PBEsol run on SiGe (P3m1) finished: volume = 21.2 Å³ per atom
PBEsol run on rock-salt LiBr (Fm-3m) finished: shear modulus (Hill average) = 19.03 GPa, Young's modulus (Hill average) = 46.82 GPa, elastic constant C11 = 52.69 GPa, elastic constant C12 = 16.98 GPa, elastic constant C44 = 19.86 GPa [experimental value: shear modulus = 14.7 GPa (rock salt, 300 K, Hill average of single-crystal elastic constants, ultrasonic pulse), Young's modulus = 37.67 GPa (NaCl structure, polycrystal, 298 K, Voigt-Reuss-Hill average of single-crystal constants, from single-crystal elastic constants), C11 = 39.4 GPa (rocksalt), C12 = 18.8 GPa (rock salt, single crystal), C44 = 19.1 GPa (rock salt, single crystal)]
PET-MAD-S 1.6 (machine-learned potential) run on Na2WTlF6 (sodium tungsten thallium fluoride) (Fm-3m) finished: volume = 19.6 Å³ per atom
PBE+D3(BJ) run on HfV4S5Se5 (P3m1), P = 2 GPa (remark: doubtful) finished: spin polarisation near the Fermi level = 20.30 %
PBEsol run on CoRu (R-3m), on the lattice of CoFe finished: mean Fermi velocity = 4.589 10⁵ m/s, largest spin moment on one atom = 0.000 μB
PBEsol run on LiNbO3 (lithium metaniobate) (R3m) finished: computed band gap = 2.68 eV [experimental value: LiNbO3 (R3c): optical gap = 3.79 eV]
revPBE run on LuAuGe (lutetium gold germanide) (P63mc), uniaxially strained by -0.75% along [11-20] (remark: doubtful) finished: density of states within about 0.2 eV of the Fermi level = 0.147 states/eV per atom
LDA run on MnS2 (manganese disulphide), sheet (remark: not the ground state) finished: mean distance to the nearest neighbour = 2.266 Å, height between the outermost atoms = 2.749 Å, lattice constant a = 3.120 Å, mean distance from the Mn site to its 6 nearest neighbours = 2.266 Å
PBE+U run on K4CaCo3F12 (potassium calcium cobalt fluoride) (P-1) finished: volume = 15.8 Å³ per atom
PBE run on Li2PtOsO6 (R-3), -1% biaxial strain in the (0001) plane finished: computed band gap = 0.00 eV
TPSS run on Al5PAs4 (R3m), under biaxial strain of +1% in the (0001) plane finished: computed smallest direct gap = 2.035 eV
LDA run on Al5BN3P3 (Cm), at 6 GPa finished: volume = 12.9 Å³ per atom
PET-MAD-S 1.6 (machine-learned potential) run on La2Ir2Ga3Sb3 (lanthanum iridium gallium antimonide) (Cm) finished: shear modulus (Hill average) = 28.80 GPa, Young's modulus (Hill average) = 77.67 GPa
SevenNet-0+D3(BJ) (machine-learned potential) run on SnSiO4 (Cmmm), under biaxial strain of +1.5% in the (001) plane finished: energy relative to the unstrained cell = 5.620 meV/atom, mean in-plane stress, positive in tension = 5.854 GPa
MACE-MPA-0 (machine-learned potential) run on Pb2MgSSe2 (Immm), +3% biaxial strain in the (010) plane finished: volume = 27.7 Å³ per atom
LDA run on SiO2 (P6222) finished: computed smallest direct gap = 5.686 eV [experimental value: SiO2 (P42/mnm): optical gap = 8.75 eV (single crystal, 290 K, optical absorption threshold)]
PBE run on YSeH (P-6m2), under biaxial strain of +1% in the (0001) plane finished: lattice constant a = 3.882 Å, lattice constant c = 3.902 Å, density = 5.506 g/cm³, mean distance to the nearest neighbour = 2.485 Å, shortest distance from Y to its first shell of neighbours = 2.241 Å, longest distance from Y to its first shell of neighbours = 2.241 Å [experimental value: unstrained YSeH (P-6m2): a = 3.833 Å]
SevenNet-0 (machine-learned potential) run on CuScF4 (R-3m) finished: energy of formation = -2.77 eV per atom
GFN1-xTB (tight binding) run on ZrSe2 (zirconium(IV) selenide) (Pca21) finished: shear modulus (Hill average) = 30.27 GPa, Young's modulus (Hill average) = 78.26 GPa, energy relative to the P21/c structure = 1.36 meV/atom, Poisson's ratio (Hill average) = 0.293, longitudinal speed of sound in a polycrystal = 4.143 km/s
r²SCAN run on HgCl (mercury monochloride) (I4/mmm) finished: computed smallest direct gap = 3.337 eV
PBE+D3 run on NaNO2 (Imm2) finished: volume = 13.6 Å³ per atom [experimental value: volume = 13.00 Å³/atom (30 K, diffraction)]
optB88-vdW run on HfPtS4 (hafnium platinum sulfide) (P2/m), under biaxial strain of +1.6% in the (001) plane finished: volume = 21.0 Å³ per atom
MACE-MPA-0 (machine-learned potential) run on RuCo3Si4 (ruthenium cobalt silicide) (R3), under biaxial strain of +1.5% in the (10-10) plane finished: energy relative to the unstrained cell = 6.602 meV/atom, mean in-plane stress, positive in tension = 6.003 GPa
AM05 run on osbornite (titanium(III) nitride), under biaxial strain of +0.75% in the (001) plane (remark: without LO-TO splitting) finished: top optical phonon = 545 cm⁻¹